Calculated properties

When tetragonal VNbMoMn in P42/mmc, #131 is calculated with SevenNet-l3i5 (machine-learned potential), the V/N is 14.7 Å³/atom.

We ran PBEsol on trigonal MgZn5Se2Te4 in P3m1, #156 (uniaxially strained by +2.25% along [1-100]) and found that its V/N is 27.1 Å³/atom.

We ran PBEsol on trigonal Cd4HgZnTe6 in P3m1, #156 (uniaxially strained by +3% along [0001]) and found that its V/N is 33.7 Å³/atom.

We ran r2SCAN on orthorhombic TiAg6Al5 in Cmmm, #65 ((001) plane strained biaxially by +1.5%) and found that its V/N is 16.5 Å³/atom.

We ran PET-OMat-S (machine-learned potential) on orthorhombic Si2CN4 in Aea2, #41 ((010) plane strained biaxially by -3%) and found that its V/N is 12.9 Å³/atom.

We ran r²SCAN+rVV10 on BaGe4O9 in P321 and found that its V/N is 13.1 Å³/atom. Experimentally, BaGe4O9 (P3) has a volume of 13.17 Å³/atom (diffraction).

We ran PET-OMat-S (machine-learned potential) on tetragonal SrCu2SiS4 in P-42c, #112 (pressure: 4.5 GPa) and found that its V/N is 20.2 Å³/atom.

When AgSc2CSn in P4/mmm is calculated with BEEF-vdW, the V/N is 18.4 Å³/atom.

When fluorite-type platinum dialuminide (uniaxially strained by -1% along [111]) is calculated with HSE06, the V/N is 17.1 Å³/atom. In experiments on unstrained PtAl2 (Fm-3m), the volume is 17.20 Å³/atom (diffraction).

When rhombohedral In2GaAlP4 in R3m, #160 ((0001) plane strained biaxially by +0.8%) is calculated with PBEsol, the V/N is 23.0 Å³/atom.

We ran LDA on trigonal Ce2HfO6 in P-3m1, #164 and found that its V/N is 12.0 Å³/atom.

When triclinic C4H10N4S2 in P-1, #2 (pressure: 4 GPa) is calculated with r²SCAN+D3(BJ) (remark: doubtful: the cell isn't fully relaxed), the V/N is 8.2 Å³/atom.

When trigonal Nb3MoC2N2 in P3m1, #156 is calculated with PBEsol, the V/N is 10.5 Å³/atom.

We ran PBEsol on CuAu-ordered copper indium sulfide in P-4m2, #115 (uniaxially strained by +1% along [110]) and found that its V/N is 20.8 Å³/atom. In experiments on unstrained CuInS2 (I-42d), the volume is 21.22 Å³/atom (diffraction).

When orthorhombic Br (bromine) in Cmce, #64 (pressure: 2 GPa) is calculated with rVV10, the V/N is 28.2 Å³/atom. In experiments on Br (Cmce) at ambient pressure, the volume is 33.99 Å³/atom (250 K, diffraction).

We ran r2SCAN on K2SiAs2 in Ibam and found that its V/N is 29.7 Å³/atom.

When cubic NiRu in Pm-3m, #221 is calculated with LDA, the V/N is 11.6 Å³/atom.

We ran AM05 on cubic MgLa3Ru in Pm-3m, #221 ((001) plane strained biaxially by +1%) and found that its V/N is 33.4 Å³/atom.

We ran r2SCAN on monoclinic Hf4FeCuP2 in Pm, #6 (uniaxially strained by +1% along [001]) and found that its V/N is 16.3 Å³/atom.

We ran r2SCAN on hexagonal LuCoPb in P63/mmc, #194 and found that its V/N is 19.7 Å³/atom.

When hexagonal KCuH3 in P63/mmc, #194 is calculated with rVV10, the V/N is 12.8 Å³/atom.

We ran optPBE-vdW on C15 LaNi2 in Fd-3m, #227 and found that its V/N is 17.0 Å³/atom. Experimentally, it has a volume of 15.86 Å³/atom (diffraction).

We ran r2SCAN on Ir3AgCu4 in Cm (-0.5% biaxial strain in the (001) plane) and found that its V/N is 13.4 Å³/atom.

When hexagonal TaC (tantalum carbide) in P63/mmc, #194 is calculated with PBEsol, the V/N is 12.9 Å³/atom. In the lab, TaC (Fm-3m) shows a volume of 11.04 Å³/atom (diffraction).

When Ru6Ga5P in Immm is calculated with PET-OMat-S (machine-learned potential), the V/N is 13.6 Å³/atom.

When Co2PtSiGe in Amm2 (at 6 GPa) is calculated with MACE-MPA-0 (machine-learned potential), the V/N is 13.7 Å³/atom.

We ran r2SCAN on WC-type zirconium monotelluride and found that its V/N is 24.3 Å³/atom. In experiments on it, the volume is 23.63 Å³/atom (diffraction).

When monoclinic C2H3AuClN in P21/m, #11 is calculated with r²SCAN+D3(BJ)+SOC, the V/N is 13.7 Å³/atom.

We ran r2SCAN on trigonal Pt2Al3 in P-3m1, #164 (uniaxially strained by -2.4% along [0001]) and found that its V/N is 15.7 Å³/atom.

When monoclinic Cd2Zr3O8 in C2/m, #12 ((010) plane strained biaxially by +1%) is calculated with PET-MAD-S 1.6 (machine-learned potential), the V/N is 14.3 Å³/atom.

We ran r2SCAN on tetragonal Mg5Pd4Ni in P4/mmm, #123 and found that its V/N is 15.3 Å³/atom.

When Nb5Se2 in I4/mmm is calculated with rev-vdW-DF2, the V/N is 18.7 Å³/atom.